DFT results

compound; space group; case; lab value; method; result
orthorhombic CsCu2I3; Cmcm; geometry: r2SCAN-rVV10; -; r²SCAN0; computed direct band gap 4.25 eV
cubic YB6 (yttrium hexaboride); Pm-3m; -; -; GGA-PBE; volume per atom 9.8 Å^3/atom
monoclinic Li2SO4·H2O; P21; -; formation enthalpy -1730 kJ/mol for Li2SO4(H2O) (monoclinic, 298 K); MS2; formation energy from the elements -1.66 eV atom⁻¹
tetragonal YB4 (yttrium tetraboride); P4/mbm; -; volume 10.16 Å³/atom (diffraction); SCAN; volume per atom 10.1 Å^3/atom
B2 zirconium cobalt; -; -; -; r²SCAN+D4; "local spin moment on Zr 0.21 μB; local spin moment on Co 1.49 μB"
orthorhombic RbPSe6; Pca21; -; volume 28.92 Å³/atom (293 K, diffraction); BEEF-vdW; volume per atom 32.7 Å^3/atom
Bi2WO6; Pca21; -; -; SCAN; computed direct band gap 2.66 eV
CsCl-type IrAl; -; -; formation enthalpy -185.5 kJ/mol (powder, direct synthesis calorimetry); r²SCAN, corrected for spin-orbit coupling; formation energy from the elements -1.01 eV atom⁻¹
B2 LaMg; Pm-3m; -; volume 31.05 Å³/atom (diffraction); HSE06+D3; volume per atom 29.1 Å^3/atom
hexagonal TiMn2; P63/mmc; -; volume 13.27 Å³/atom (diffraction); r²SCANh; volume per atom 15.6 Å^3/atom
alpha-cerium dicarbide; -; -; formation enthalpy -97.069 kJ/mol (298 K); B3LYP; formation energy from the elements -0.35 eV atom⁻¹
chalcopyrite AGS; -; -; -; PBE+D3; highest Γ-point phonon frequency including LO-TO splitting 383 1/cm